Calculated properties

LDA gives AuCu3-type YSn3 (space group Pm-3m) (-1.2% uniaxial strain along [111]) a mean Fermi velocity of 7.011 10⁵ m/s. PBE gives CdHgZn2Se4 (cadmium mercury zinc selenide) (space group P3m1) (+2% biaxial strain parallel to (11-20), zero out-of-plane strain) an energy relative to the unstrained cell of 6.654 meV/atom and a mean in-plane stress, positive in tension of 2.046 GPa. PBE gives Lu3FeB7 (lutetium iron boride) (space group Cmcm) a formation energy of -0.7 eV/atom. PBE predicts that Bi2SnS2Te2 (space group I-4m2) has a volume of 31 Å³/atom. WC gives HfZr2CN2 (space group P3m1) (in the unit cell of Ti2HfCN2) a density of states within about 0.2 eV of the Fermi level of 0.252 states/eV per atom. PBE predicts that ZrHfGe2O8 (space group I-4) (-4.5% biaxial strain parallel to (001), zero out-of-plane strain) has a mean in-plane stress, positive in tension of -30.87 GPa. PET-MAD-S 1.6 (machine-learned potential) gives Pt2GeSi (space group Pmn21) a volume of 16 Å³/atom. CHGNet 0.3.0 (machine-learned potential) predicts that CaGa2P2 (space group P63/mmc) (remark: without LO-TO splitting) has a highest zone-center phonon frequency of 208 cm-1. PET-MAD-S 1.6 (machine-learned potential) predicts that Sr2TiSnO6 (strontium titanium tin oxide) (space group I4/m) (biaxially strained by +0.5% in the (001) plane) has an energy relative to the unstrained cell of 0.584 meV/atom and a mean in-plane stress, positive in tension of 1.484 GPa. PET-OMAD-S+D3(BJ) (machine-learned potential) gives W2S3Se (space group P3m1) (biaxially strained by +0.5% in the (0001) plane) a volume of 17 Å³/atom. PET-OMat-S (machine-learned potential) gives Cr2O3 (space group R-3c) a volume of 10 Å³/atom. Experimentally, it has a volume of 9.65 Å³/atom (diffraction). LDA predicts that BiLi2SbO6 (space group R3) (biaxially strained by +0.8% in the (0001) plane) (remark: doubtful) has a hole mass (harmonic mean over directions) of 3.171 m_e. HSE06 predicts that Sc3AlN4 (scandium aluminum nitride) (space group P-6m2) has a calculated smallest direct gap of 2.977 eV. PBE gives InGaS3 (indium gallium sulfide) (space group R32) a volume of 21 Å³/atom. LDA gives AlB2N2P (space group Cm) a lowest optical phonon at the zone centre (negative if imaginary) of 184.6 cm⁻¹. r2SCAN predicts that calcium stannate (CaSnO3) (space group Pm-3m) (in the unit cell of SrSnO3) (remark: doubtful) has a hole mass (harmonic mean over directions) of 1.066 m_e. PBE gives Ga3ScO6 (gallium scandium oxide) (space group R3) a volume of 11 Å³/atom. HSE06 predicts that magnesium germanium nitride (MgGeN2) (space group P3m1) has a calculated band gap of 1.4 eV. As measured, MgGeN2 (Pna21) has a band gap of 4.28 eV (film, optical transmittance). PBE gives AgInV2O6 (silver indium vanadium oxide) (space group P4/mmm) (remark: doubtful) a net magnetic moment of 0.1 μB/atom. PET-OMat-S+D3(BJ) (machine-learned potential) gives MoSTe (space group R3m) (+3.6% biaxial strain in the (0001) plane) an energy relative to the unstrained cell of 34.99 meV/atom and a mean in-plane stress, positive in tension of 7.277 GPa. PBE predicts that intermetallic HfVMnOs (space group F-43m) has a volume of 15 Å³/atom. rigid-ion Morse (force field) gives ZrTiGe4O12 (space group C2) (+2.4% shear strain between [001] and [010]) an energy relative to the unstrained cell of 1.479 meV/atom and a shear stress of 1.453 GPa. PBEsol predicts that intermetallic LaRh3 (space group R-3m) (-2% uniaxial deformation along [11-20]) has a density of states within about 0.4 eV of the Fermi level of 0.932 states/eV per atom, an energy relative to the unstrained cell of 1.465 meV/atom and a uniaxial stress, positive in tension of -2.666 GPa. PBEsol predicts that In2AlSb3 (space group P3m1) has a shear modulus (Hill average) of 22.97 GPa, a Young's modulus (Hill average) of 59.10 GPa, an elastic constant C11 of 80.76 GPa, an elastic constant C12 of 31.40 GPa, an elastic constant C13 of 26.20 GPa and an elastic constant C33 of 86.54 GPa. rigid-ion Morse (force field) gives cuprous oxide (Cu2O) (space group Pn-3m) (+1.5% biaxial strain parallel to (001), zero out-of-plane strain) (remark: without LO-TO splitting) a highest zone-center phonon frequency of 648 cm-1. Measurements on unstrained Cu2O (Pn-3m) find a highest zone-centre phonon of 79 meV (Γ4- (Γ15-) mode). rSCAN gives Sc2PbHfO6 (scandium lead hafnium oxide) (space group R-3) (under an applied pressure of 3 GPa) a calculated smallest direct gap of 3.669 eV. GLLB-SC gives magnesium titanate (MgTiO3) (space group R-3) (in the unit cell of MgSnO3) (remark: doubtful) a mean electron effective mass of 4.49 m_e. PBE predicts that Na3NbO8 (sodium niobium oxide) (space group I-42m) (biaxially strained by +1% in the (001) plane) (remark: doubtful) has a mean electron effective mass of 2.41 m_e. PET-OMat-S (machine-learned potential) gives Ge2Sc2Te5 (space group P3m1) (remark: doubtful: it includes the strain energy of another functional's geometry) a formation energy of -0.7 eV/atom. PBEsol predicts that sodium bismuth sulfide (NaBiS2) (space group R-3m) (biaxially strained by -1.6% in the (0001) plane) has a strain normal to the (0001) plane of 1.418 %. LDA gives In4ISe2S (space group Cm) (under an applied pressure of 2 GPa) a density of states within about 0.2 eV of the Fermi level of 0.392 states/eV per atom. PBEsol predicts that MnOTe (space group Imm2) (biaxially strained by +2% in the (001) plane) has a lattice constant a of 7.018 Å, a lattice constant b of 7.018 Å, a lattice constant c of 9.368 Å, a density of 5.717 g/cm³, a mean distance to the nearest neighbour of 2.158 Å and a shortest distance from Te to its first shell of neighbours of 2.676 Å. Measurements on unstrained MnOTe (phase not stated) find a density of 5.08 g/cm³ (powder).